First-principles data

Within r2SCAN, TiTl₂F₆ (P3̄m1, no. 164) is found to have a calculated Eg (direct) of 4.140 eV.
AlInZn₂O₅ (P6₃/mmc, no. 194) (-1% biaxial strain in the (0001) plane) was studied in WC, where its volume per atom equals 11.3 Å³ per atom.
SnGe₃Si₂N₈ (Pm, no. 6) (+1% biaxial strain in the (001) plane) was studied in PBE+D3(BJ), where its volume per atom equals 12.5 Å³ per atom.
Ti₂SrBaO₆ (P4/mmm, no. 123) (at 1.5 GPa) was studied in PBEsol+U (remark: doubtful), where its direction-averaged hole mass mh (harmonic mean) equals 1.104 m_e.
Within SevenNet-l3i5 (machine-learned potential), AlCr₃B₄ (Pmmm, no. 47) (+3% uniaxial strain along [010], other dimensions held) is found to have a strain energy Es of 9.854 meV atom⁻¹ and a σ_uniaxial (tensile > 0) of 11.86 GPa.
Within r2SCAN, ScGa₅N₆ (R3, no. 146) is found to have an elastic modulus C13 of 112.9 GPa, an elastic modulus C33 of 295.6 GPa, an elastic modulus C44 of 86.50 GPa, a ν_VRH of 0.290, a vL (polycrystal) of 7.372 km/s and a polycrystalline shear wave velocity of 4.008 km/s.
Ge₇Si₅ (P3m1, no. 156) (+3% biaxial strain in the (10-10) plane) was studied in GFN1-xTB (tight binding), where its volume per atom equals 24.3 Å³ per atom.
Rb4GaVF12 (P-3m1) (-1.5% uniaxial strain along [0001]) was studied in PBEsol, where its lowest zone-center optical phonon frequency (negative if imaginary) equals 38.39 cm⁻¹.
A nanosheet of MgCl₂ was studied in HSE06, where its calculated Eg (direct) equals 7.513 eV.
MnTe (P6₃/mmc, no. 194) (at 2 GPa) was studied in PBE, where its calculated band-gap energy equals 0.00 eV. In the lab, MnTe (P63/mmc) shows a band gap of 1.3 eV (roughly, an indirect gap, at liquid-helium temperature, on a bulk sample).
Within PBEsol, PbPd₂ZrCa (Cmmm, no. 65) (at 2 GPa) is found to have a volume per atom of 20.2 Å³ per atom.
A nanosheet of SnSSe (on the lattice of WSSe) was studied in LDA, where its work function equals 5.35 eV.